| compound | symmetry | system | measured | theory | remark | mean atomic volume [Å3/atom] |
|---|---|---|---|---|---|---|
| VPd3 | Pm-3m | - | VPd3 (I4/mmm): volume = 14.34 Å³/atom (diffraction) | MACE-MPA-0 (machine-learned potential) | - | 15.0 |
| 4H-silicon carbide | P6_3mc | +0.5% biaxial strain in the (0001) plane | unstrained SiC (R3m): volume = 10.36 Å³/atom (diffraction) | PET-OMat-S (machine-learned potential) | - | 10.6 |
| vanadium(V) oxyfluoride (VOF3) | Pnc2 | +0.75% biaxial strain in the (100) plane | unstrained VOF3 (P21/c): volume = 13.02 Å³/atom (183 K, diffraction) | PBE+D3(BJ) | - | 14.0 |
| Sc2S2Se | I-4m2 | - | - | PW91 | - | 24.4 |
| GaAlAsSb | R3m | at 1 GPa | - | DFT-PBE | - | 26.3 |
| Ga2Al2N3As | R3m | - | - | DFT-PBE | - | 13.5 |
| C40 tantalum digermanide | - | +0.5% uniaxial strain along [0001] | unstrained TaGe2 (P6222): volume = 15.79 Å³/atom (diffraction) | SevenNet-0 (machine-learned potential) | - | 16.4 |
| TiZr2 | P63/mmc | - | - | DFT (LDA) | doubtful | 20.0 |